Calculated properties

According to MACE-MPA-0 (machine-learned potential), Pb₃NP [Pm-3m] has a formation energy per atom of 0.59 eV per atom.
When unstrained Ga (Cmcm) is measured, the volume is 18.68 Å³/atom (257 K, diffraction). At the PBE level, Ga [I-43d] (+0.5% biaxial strain in the (111) plane) shows a mean atomic volume of 18.9 Å^3/atom.
At the PET-MAD-S 1.6 (machine-learned potential) level, Al3PAs2 [P3m1] (on the lattice of Ga3PAs2) shows a bulk modulus B of 74 GPa.
According to LDA, Mg₄Te₃Se [P-43m] has a mass density of 3.793 g cm⁻³, a mean nearest-neighbour (NN) spacing of 2.648 Å, a cell parameter a of 6.255 Å and an average of the 4 shortest interatomic distances from the Mg site of 2.710 Å.
According to PBEsol, InAl₅As₆ [P31m] has a mass density of 4.099 g cm⁻³, a mean nearest-neighbour (NN) spacing of 2.466 Å, a cell parameter a of 7.011 Å, a c-axis lattice parameter of 6.656 Å and an average of the 4 shortest interatomic distances from the As site of 2.486 Å.
According to LDA, willemite-II Si₃N₄ has a lowest Γ-point phonon frequency excluding acoustic modes (imaginary reported as negative) of 276.9 cm⁻¹.
In the lab, Zn3Sb2 (orthorhombic) at ambient pressure shows a density of 6.33 g/cm³. According to r2SCAN, Zn₃Sb₂ [Pn-3m] (at 4.5 GPa) has a cell parameter a of 6.132 Å, a mass density of 6.333 g cm⁻³, a mean nearest-neighbour (NN) spacing of 2.655 Å, a minimum distance from Sb to its nearest neighbors of 2.655 Å, a d_max from Sb to its first coordination shell of 2.655 Å and a volume change of -6.915 %.
According to PBEsol, TiHfSr₂O₆ [Pmm2] (remark: doubtful) has a hole eff. mass (directional harmonic avg.) of 1.312 m0.
As measured, unstrained WSnO4 (Pnna) has a volume of 13.65 Å³/atom (diffraction). According to CHGNet 0.3.0 (machine-learned potential), WSnO4 [Pnna] (-1.2% biaxial strain in the (010) plane) has a mean atomic volume of 14.2 Å^3/atom.
According to r2SCAN, Ni₂Pt₃Co₂Fe [P4mm] (remark: doubtful: it includes the strain energy of another functional's geometry) has a formation energy per atom of -0.11 eV per atom.
At the PET-OMAD-S (machine-learned potential) level, Ru₂Mg₃ [P4₁32] (-1% biaxial strain in the (001) plane) shows a strain energy per atom of 1.703 meV per atom and an average in-plane normal stress (+ tensile, − compressive) of -1.297 GPa.
According to PET-OMAD-S (machine-learned potential), Cd4ZnSe2Te3 [Imm2] has a lowest Γ-point phonon frequency excluding acoustic modes (imaginary reported as negative) of 30.20 cm⁻¹.
According to r2SCAN, NbMoAl10 [R-3] (-3% uniaxial strain along [0001], other dimensions held) has an electronic density of states near the Fermi level (within about 0.4 eV) of 0.184 states/eV per atom.
According to PBE, TaGaPb₂N₄ [P4mm] (at 3 GPa) has a theoretical minimum direct energy gap of 0.838 eV.
At the rSCAN level, C15 Ir₂Ca (remark: doubtful: it includes the strain energy of another functional's geometry) shows a formation energy per atom of -0.48 eV per atom.
At the PET-OMAD-S (machine-learned potential) level, Sc₃BSn [Pm-3m] shows a modulus of rigidity (Hill average) of 68.47 GPa, a Hill Young's modulus E_H of 161.6 GPa, a stiffness matrix element C11 of 198.2 GPa, a stiffness matrix element C12 of 27.01 GPa, a stiffness matrix element C44 of 58.96 GPa and a Poisson's ratio (Hill) of 0.180.
According to PET-MAD-S 1.6 (machine-learned potential), ZnCd₄S₅ [Imm2] has a mean atomic volume of 24.1 Å^3/atom.
According to PBEsol, AlZr₃HfYN₂ [P3m1] (at 5 GPa) has a volume change of -3.805 %.
According to revTPSS, Ta2NbN3 [P-6] (+2% biaxial strain in the (10-10) plane) (remark: doubtful: the average over energy may be far from the value at the Fermi level itself, and can even change the other way) has an electronic density of states near the Fermi level (within about 0.2 eV) of 0.112 states/eV per atom.
At the PBEsol level, SnRbCsF₆ [P3m1] shows a mean atomic volume of 18.0 Å^3/atom.
According to WC, SnMo₃S₄Se₄ [Pmm2] has an electronic density of states near the Fermi level (within about 0.4 eV) of 0.237 states/eV per atom.
At the PBEsol level, Al₂PtTa [Pmc2₁] (+2% uniaxial strain along [001]) shows a cell parameter a of 4.505 Å, a cell length b of 5.626 Å, a c-axis lattice parameter of 4.959 Å, a mass density of 11.36 g cm⁻³, a mean nearest-neighbour (NN) spacing of 2.714 Å and a minimum distance from Ta to its nearest neighbors of 2.752 Å.
According to PBEsol, SnSiO₄ [P2₁] has an average of the 4 shortest interatomic distances from the Sn site of 2.013 Å.
According to LDA (VWN), Pt₃NbS₆Se₂ [P2/m] (remark: doubtful) has an electronic density of states near the Fermi level (within about 0.4 eV) of 0.366 states/eV per atom.
According to PET-OMAD-S (machine-learned potential), Nb₅VN₆ [P-6m2] (+1% biaxial strain in the (11-20) plane) has a strain energy per atom of 3.642 meV per atom and an average in-plane normal stress (+ tensile, − compressive) of 5.757 GPa.
At the LDA level, GeBiSbSe₄ [R3m] (on the lattice of SnBiSbSe4) shows a theoretical minimum direct energy gap of 0.355 eV.
When MnCsI3 (P63/mmc) is measured, the ordered moment is 3.7 μB (for Mn, at a low temperature, by neutron scattering). At the PW91+U level, MnCsI₃ [P6₃/mmc] shows a largest on-site spin moment of 4.560 μB.
In the lab, CaF2 (Fm-3m) shows a static permittivity of 6.8 (fluorite). At the LDA level, fluorite CaF₂ shows an ε_s of 7.2.
At the PBE level, NiCoFe₂ [P2/m] (-1.6% biaxial strain in the (100) plane) shows a d_max from Co to its first coordination shell of 2.472 Å and a strain component in the direction normal to (100) of 0.944 %.
According to PBE, half-Heusler TaFeSb [F-43m] (+1.5% uniaxial strain along [110]) (remark: doubtful) has a hole eff. mass (directional harmonic avg.) of 0.956 m0.
According to PBE, Ru₃ZrHfN₅ [Imm2] has a mass density of 9.808 g cm⁻³, a mean nearest-neighbour (NN) spacing of 2.106 Å, a cell parameter a of 3.257 Å, a cell length b of 4.275 Å, a c-axis lattice parameter of 15.63 Å and an average of the 6 shortest interatomic distances from the Ru site of 2.244 Å.
As measured, TiO2 (P42/mnm) has a volume of 10.40 Å³/atom (diffraction). According to PET-OMAD-S (machine-learned potential), rutile TiO2 [P42/mnm] has a mean atomic volume of 10.3 Å^3/atom.